Computed values

formula; space group; case; method; remark; electron work function [eV]; experimental value
S₄SnTe; -; neutral V_Sn in a sheet, 36-atom cell; DFT-PBEsol; -; 6.15; -
Sb2CrS6; C2/m; sheet, 1 layer; r2SCAN+rVV10; -; 5.55; -
ZrAg4; I4/m; (110) surface, 9.2 Å film; DFT-r2SCAN; -; 4.38; -
CoGaTi₂; P4/mmm, #123; (110)-oriented surface, 7.8 Å film; DFT-PBEsol; -; 4.24; -
BaRh₄Sn₆; I4̄2m, #121; (001)-oriented surface, 4.8 Å film; DFT-r2SCAN; -; 4.59; -
AsLa₂Sb; -; (110) film, about 9 Å thick ({100} on the underlying cubic axes), with Y for the outermost La; DFT-r2SCAN; -; 4.26; -
IrRh₄; I4/m, #87; (110)-oriented surface, 8.5 Å film; DFT-PBEsol; -; 4.74; -
CS₂V₂; P3̄m1, #164; sheet, 1 layer; rVV10; -; 5.68; -
Au2Zn2Al; -; (010) film, about 14 Å thick (on the ordered crystal's own axes), with Pd for the outermost Au; DFT-PBEsol; doubtful: the cells may differ in a second way, such as a distortion that only some of them made, so their differences needn't come from the stated change; 4.52; -
Au₃In₄Sn₂; I4̄m2, #119; (100)-oriented surface, 9.3 Å film; PBEsol+D3(BJ); -; 4.34; -
GeIn₅; -; (010) film, about 8 Å thick, with Al for the outermost In; DFT (LDA); -; 4.33; -
Co₄Fe₅Ni; P4/m, #83; (110)-oriented surface, 8.8 Å film; HSEsol; -; 4.10; -
Ca₂GeNi₂; -; (100) film, about 9 Å thick (on the ordered crystal's own axes); HSE03; -; 2.82; -
CoIrMo₂; P4/mmm, #123; (110)-oriented surface, 7.6 Å film; DFT-r2SCAN; -; 4.57; -
GaMg₃; -; (111) film, about 12 Å thick, with Y for the outermost Ga; DFT-HSE06; -; 2.86; -
CInNbTa; P6̄m2, #187; (112̄0)-oriented surface, 6.3 Å film; DFT-r2SCAN; -; 3.80; -
Ga₂Mg₆Mn; P6̄2m, #189; (101̄0)-oriented surface, 6.9 Å film; DFT (LDA); not the ground state; 4.06; -
NSc₂; I4₁/amd, #141; (001)-oriented surface, 9.5 Å film; DFT (LDA); -; 2.40; -
RhPtGe2; Pmn21; (010) surface, 11.1 Å film; rev-vdW-DF2; -; 4.86; -
Cr₅Mo₄; I4/mmm, #139; (110)-oriented surface, 6.3 Å film; HSEsol; -; 4.98; -
anti-CdCl2-type yttrium hypocarbide; -; (101̄1)-oriented surface, 15.2 Å film; DFT-PBEsol; -; 2.74; Y2C (R-3m): work function = 2.9 eV (polycrystal, photoelectron spectroscopy)
Mo₄Nb; I4/m, #87; (101)-oriented surface, 8.6 Å film; DFT-r2SCAN; -; 3.80; -
AgHfZn; -; (11-20) film, about 9 Å thick; HISS; -; 4.55; -
Pd₆SiZn; I4/mmm, #139; (100)-oriented surface, 4.0 Å film; r2SCAN+rVV10; -; 4.97; -